| Formula | Symmetry | System | Method | Remark | Result | lab value |
|---|---|---|---|---|---|---|
| Br2 F1 N3 Sr6 | P-3m1 | - | at 0 K, the Pockels tensor | - | maximum rij^S 0.00 pm/V; n³r^S/ε in the optimum orientation (ε ∥ applied field) 0.00 pm/V; max. n³r^S 0.00 pm/V | - |
| SrS | Pm-3m | - | HSE06 | - | calculated electronic band gap 2.72 eV | SrS (Fm-3m): band gap 4.1 eV |
| NaHgP | P63/mmc | - | r2SCAN+rVV10 | - | calculated density 6.31 g/cm^3; decomposition energy ΔEd (compound minus competing phases) 71 meV per atom; cohesive energy per atom 2.08 eV/atom; N(EF) 0.02 per eV per atom | - |
| LaRhH3 | Pm-3m | - | r²SCAN | - | ρ(300 K) for 8 nm × 8 nm wire from r2SCAN 23.1 micro-ohm cm | - |
| Ga1 Hf1 Tc8 | R3m | - | the learned potential PET-MAD, at its own relaxed structure and not DFT's | - | equilibrium volume predicted by a machine-learned interatomic potential 14.96 Å³/atom; formation energy ΔEf with structures relaxed and evaluated by a machine-learned interatomic potential -0.101 eV/atom; MLIP energy above competing phases (MLIP-relaxed structures) 124 meV per atom | - |
| BaSr3Cu8O16 | P-4 | - | r²SCAN | - | atomic volume 12.3 Å³/atom | - |
| Cl6 Na1 P1 Pd1 | P-1 | - | G0W0 with the Bethe-Salpeter equation (from r2SCAN) | - | calculated optical band gap (G0W0-BSE) 2.16 eV; lowest direct exciton energy (G0W0+BSE) 2.20 eV; first singlet exciton binding energy using G0W0 levels 1.99 eV | - |
| LiYRh4H | F-43m | - | PBEsol | - | atomic volume 14.9 Å³/atom | - |
| P4 Sr3 | Fdd2 | - | HSE06 | - | calculated electronic band gap 1.51 eV | - |
| ThCr2Si2-type LuIr2Si2 | - | - | r²SCAN | - | formation energy from the elements -1.12 eV/atom | - |
| Ca1 Pt1 Sr1 | Pnma | wavelength: 633, thickness: 10 | PBEsol, for the best-conducting or the mean polarisation | above a zero of ε1 at 0.37 eV that is too damped to count | energy ħω_pl of the lowest plasma resonance (highest-conductivity or mean polarisation) 8.44 eV | - |
| cadmium indium selenide (CdIn2Se4) | I-42m | - | a calculation of effective masses (r2SCAN on HSE06's structure, without spin-orbit coupling) | - | average hole effective mass 0.72 m_e; DOS effective mass of electrons mde 0.15 m_e; effective electron mass mn* in the direction of lowest mass 0.15 m_e; electron effective mass in the heaviest direction 0.17 m_e; vertical energy gap from the conduction band edge to the next band up 1.88 eV; hole density-of-states effective mass 1.92 m_e | CdIn2Se4 (α, P-42m): electron mass 0.15 m_e (300 K, thermoelectric power) |
| FrMgF3 | Pm-3m | - | HSE06 | - | calculated minimum direct band gap 7.89 eV; calculated density 6.46 g/cm^3; decomposition energy ΔEd (compound minus competing phases) 112 meV per atom | - |
| Ca1 Ga2 O6 Si1 | P2_1/c | - | DD-r2SCANH with spin-orbit coupling | - | calculated electronic band gap 7.03 eV | - |
| Ge1 Sr2 Te1 | Cmcm | - | phonons alone in r2SCAN, at 300 K | - | electron λ_mfp (300 K, r2SCAN) 14.5 nm | - |
| Cs2GaBiH2 | Imm2 | - | r2SCAN+rVV10 | - | formation energy from the elements -0.45 eV/atom | - |
| Cs1 I2 O3 | P-1 | - | r2SCAN+rVV10 | - | calculated density 4.62 g/cm^3; decomposition energy ΔEd (compound minus competing phases) 59 meV per atom; cohesive energy per atom 2.89 eV/atom | - |
| Mg3BN3 | P63/mmc | - | r²SCAN | - | electronic contribution to the dielectric constant 3.84; frequency of the lowest-lying optical mode 53 cm^-1; highest zone-centre phonon wavenumber with the longitudinal-optical (LO) correction 1848 cm^-1; Pekar factor 1/ε∞ − 1/ε_0 0.146 | - |
| lead formate (Pb(HCO2)2) | Imm2 | - | r²SCAN | - | calculated density 4.51 g/cm^3; decomposition energy ΔEd (compound minus competing phases) 185 meV per atom; cohesive energy per atom 4.78 eV/atom | - |
| As1 Ge2 P3 Zn2 | Fmm2 | - | r2SCAN+D4, averaged at 300 K | - | average hole effective mass 0.25 m_e | - |
| D019 yttrium trialuminide | - | - | r²SCAN | - | ρ(300 K) 15.7 micro-ohm cm | - |
| Cu4 S4 Si1 | Pa-3 | - | r2SCAN, of the electrons alone, at long wavelengths | - | refractive index n 2.711; linear birefringence 0.000 | - |
| Cl1 Nb1 S1 | P-3m1 | - | vdW-DF-cx | - | magnetization M 0.00 Bohr magnetons per atom | - |
| rhombohedral sodium niobate | R3c | - | at 0 K, r2SCAN+rVV10 | - | maximum rij^S 42.06 pm/V; max. n³r^S 438.4 pm/V; n³r^S/ε in the optimum orientation (ε ∥ applied field) 11.75 pm/V | - |